1. rock-salt GdAs: rVV10 V/N 26.0 Å^3/atom; vs measured: volume = 25.08 Å³/atom (diffraction)
2. CsCl-type IrY: SCAN V/N 19.6 Å^3/atom; vs measured: volume = 19.65 Å³/atom (diffraction)
3. PtZr (No. 63): revTPSS V/N 18.8 Å^3/atom; vs measured: PtZr (Pm-3m): volume = 18.13 Å³/atom (diffraction)
4. B20 FeGe (P213): r²SCAN+D4 V/N 12.7 Å^3/atom; vs measured: volume = 12.89 Å³/atom (diffraction)
5. Ru2TiSi (Fm-3m): r²SCAN+D3 V/N 13.1 Å^3/atom
6. PbFeO$_4$B (No. 62): PBEsol V/N 12.1 Å^3/atom; vs measured: volume = 12.39 Å³/atom (293 K, diffraction)
7. Heusler SnTiRu$_2$: vdW-DF-cx V/N 15.1 Å^3/atom
8. cubic ZrO$_2$ (No. 225): B3LYP V/N 11.2 Å^3/atom; vs measured: volume = 10.99 Å³/atom (diffraction)
9. MnCu$_6$La$_4$S$_{10}$ (No. 2): RPBE V/N 20.2 Å^3/atom; vs measured: volume = 19.36 Å³/atom (diffraction)
10. SiI4 (Pa-3): revPBE+D3 V/N 39.6 Å^3/atom; vs measured: volume = 42.98 Å³/atom (diffraction)
11. delta-AuSn (P63/mmc): r²SCAN+D4 V/N 22.7 Å^3/atom; vs measured: volume = 22.35 Å³/atom (diffraction)
12. zinc-blende CdS (F-43m): revPBE V/N 26.8 Å^3/atom; vs measured: volume = 24.81 Å³/atom (diffraction)
13. WNa$_3$O$_4$Cl (No. 129): r²SCAN0 V/N 16.2 Å^3/atom; vs measured: volume = 16.83 Å³/atom (293 K, diffraction)
14. filled skutterudite EuOs4Sb12: r²SCANh V/N 23.9 Å^3/atom
15. ThOSe (No. 129): BLYP V/N 20.3 Å^3/atom; vs measured: volume = 19.10 Å³/atom (diffraction)
16. Cs (No. 229): PBEsol, at 300 K with vibrations, on the crystal relaxed again in that V/N 116.0 Å^3/atom; vs measured: volume = 110.45 Å³/atom (5 K, diffraction)
17. GaGd$_4$SbS$_9$ (No. 41): PBEsol V/N 21.5 Å^3/atom; vs measured: volume = 22.16 Å³/atom (293 K, diffraction)
18. SmPd2Al3 (P6/mmm): r2SCAN V/N 17.8 Å^3/atom; vs measured: volume = 17.76 Å³/atom (diffraction)
19. D022 Al$_3$Ta: rVV10 V/N 16.0 Å^3/atom; vs measured: volume = 15.75 Å³/atom (293 K, diffraction)
20. CoB (No. 62): r²SCAN-L V/N 7.7 Å^3/atom; vs measured: volume = 7.86 Å³/atom (diffraction)
21. CdI2-type CoBr$_2$: BLYP (remark: it relaxed far from the starting structure) V/N 46.2 Å^3/atom
22. BaIrO3 (Pm-3m): rev-vdW-DF2 V/N 13.1 Å^3/atom; vs measured: volume = 13.79 Å³/atom (diffraction)
23. MnP-type PdGe (Pnma): B3LYP V/N 17.1 Å^3/atom; vs measured: volume = 15.75 Å³/atom (diffraction)
24. delafossite CuAlO2 (R-3m): PBE0 V/N 10.0 Å^3/atom; vs measured: volume = 10.04 Å³/atom (diffraction)
25. ZnBr$_2$ (No. 142): PBEsol V/N 31.1 Å^3/atom; vs measured: volume = 29.42 Å³/atom (diffraction)
26. wolframite-type TaInO$_4$: PBEsol V/N 12.1 Å^3/atom; vs measured: volume = 11.98 Å³/atom (diffraction)
27. cotunnite (PbCl2) (Pnma): SCAN V/N 26.4 Å^3/atom; vs measured: volume = 25.91 Å³/atom (diffraction)
28. chalcopyrite ZnSnAs2 (I-42d): LAK V/N 26.7 Å^3/atom; vs measured: volume = 25.04 Å³/atom (diffraction)
29. Au$_3$Y (No. 59): PET-OMATPES (a learned potential that was trained on r²SCAN), at its own relaxed structure and not DFT's V/N 19.9 Å^3/atom
30. inverse Heusler CoFe$_2$Si (No. 216): HSE06+D3 V/N 10.7 Å^3/atom
31. Au$_2$V (No. 63): SCAN V/N 16.3 Å^3/atom; vs measured: volume = 15.93 Å³/atom (diffraction)
32. EuKPSe$_4$ (No. 11): optB88-vdW V/N 28.9 Å^3/atom; vs measured: volume = 29.30 Å³/atom (173 K, diffraction)